Computed values

PET-OMat-S (machine-learned potential) run on LiYbTe2 (space group P4/mmm) finished: volume = 27.7 Å³ per atom
rVV10 run on ordered ZrS1.5Se0.5 (space group Cm) finished: volume = 19.6 Å³ per atom
DFT-PBEsol run on Sn3Zn2CdSe3Te3 (space group P31m) finished: volume = 28.7 Å³ per atom
PET-MAD-S 1.6 (machine-learned potential) run on MgCu2GeSe4 (space group I-42m) finished: volume = 22.7 Å³ per atom
PET-OMat-S (machine-learned potential) run on Zr6CrSb2 (space group P-62m), uniaxial strain ε = -1% along [1-100] finished: volume = 21.6 Å³ per atom
r2SCAN-L run on Hg2Be2SeTe3 (space group P3m1), +2.4% biaxial strain in the (10-10) plane finished: volume = 28.4 Å³ per atom
DFT-PBEsol run on PbNb6O16 (space group Amm2) finished: volume = 12.9 Å³ per atom
PET-OMat-S (machine-learned potential) run on Ru2PdNi3GeSi2 (space group Amm2), ordered, space group Amm2, 67% unlike pairs finished: volume = 12.7 Å³ per atom
DFT-PBEsol run on RbCuMnTe2 (space group I-4m2), uniaxial strain ε = +1.2% along [001] finished: volume = 27.7 Å³ per atom
DFT-PBEsol run on K2ScInO4 (space group P-6m2), biaxial ε_∥ = +2%, (0001) plane finished: volume = 14.4 Å³ per atom
rev-vdW-DF2 run on PbS (space group P63mc), -2% biaxial strain in the (0001) plane finished: volume = 29.2 Å³ per atom [experiment: unstrained PbS (Fm-3m): volume = 25.98 Å³/atom (200 K, diffraction)]
DFT-PBEsol run on Ga4SnSb2Te (space group Fmm2), I-42m order finished: volume = 29.1 Å³ per atom
DFT-PBEsol run on MgCd2HgTe4 (space group P3m1) finished: volume = 34.1 Å³ per atom
DFT-r2SCAN run on CsZnP (space group P-6m2), uniaxial strain ε = -1.6% along [1-100] finished: volume = 28.0 Å³ per atom
r2SCAN+D3(BJ) run on ordered ZnS0.25Te0.75 (space group P-43m) finished: volume = 25.5 Å³ per atom
DFT-HSE06 run on VTaGe (space group I4/mmm) finished: volume = 16.0 Å³ per atom